1. KNaSr2Cl6 [R3], -1.6% biaxial strain in the (10-10) plane: DFT (r2SCAN) volume 30.6 Å³/atom
2. Zn2CoY3 [No. 123]: DFT (PBEsol) volume 20.5 Å³/atom
3. In2HgPt3 [No. 123]: PET-OMAD-S (machine-learned potential) volume 17.3 Å³/atom
4. V2KS2O [No. 123]: DFT (PBEsol) volume 17.2 Å³/atom
5. In3Pd4La2Si [No. 115]: HISS volume 21.8 Å³/atom
6. ordered Mg0.5Cd0.5Se [No. 122]: PET-MAD-S 1.6 (machine-learned potential) volume 27.5 Å³/atom
7. rutile vanadium dioxide, -0.75% uniaxial strain along [110]: MACE-MPA-0 (machine-learned potential) volume 10.3 Å³/atom; vs measured: unstrained VO2 (P42/mnm): volume 9.77 Å³/atom (diffraction)
8. AuPd3Ti4 [No. 6]: r2SCAN+D3(BJ)-ATM volume 15.7 Å³/atom
9. Ni7PdPtFe3 [No. 69]: PET-OMat-S (machine-learned potential) volume 11.9 Å³/atom
10. Al2Cd2Y [No. 139]: DFT (LDA) volume 20.6 Å³/atom
11. ZnMnZr2 [No. 123], at 7.5 GPa: vdW-DF3-opt2 volume 16.1 Å³/atom
12. Ni2Te [Cmcm]: vdW-DF2 volume 20.5 Å³/atom
13. C36H30Te6 [P-1]: r2SCAN+D3(BJ) volume 12.1 Å³/atom
14. PbLa2O4 [Fd-3m]: hybrid DFT (HSE06) volume 19.6 Å³/atom
15. Co6PtMn5 [No. 65]: MACE-MPA-0 (machine-learned potential) volume 12.2 Å³/atom
16. ordered LuSe0.8S0.2 [No. 139]: PET-OMAD-S (machine-learned potential) volume 21.3 Å³/atom
17. Ag2Pt5V [No. 139]: DFT (PBEsol) volume 15.1 Å³/atom
18. hexagonal β-CuCNS: SevenNet-l3i5 (machine-learned potential) volume 17.5 Å³/atom; vs measured: CuCNS (Pbca): volume 16.53 Å³/atom (diffraction)
19. Ir4NbMg3 [No. 139]: PET-OMat-S (machine-learned potential) volume 15.5 Å³/atom
20. Mo2Nb2S7Se [No. 156]: GFN1-xTB (tight binding) (remark: doubtful: it relaxed to a cell whose proportions differ from the given one's by over 8%) volume 17.2 Å³/atom
21. In2Ge2O7 [C2/m], at 9 GPa: hybrid DFT (HSE06) volume 12.3 Å³/atom; vs measured: In2Ge2O7 (C2/m) at ambient pressure: volume 12.54 Å³/atom (diffraction)
22. CaAg2O4 [I41/a]: MACE-MPA-0 (machine-learned potential) volume 13.2 Å³/atom
23. CH6F6N3Sb [No. 166]: rVV10 volume 10.1 Å³/atom
24. AsCl3 (arsenic trichloride) [No. 148], at 8 GPa: rev-vdW-DF2 volume 20.4 Å³/atom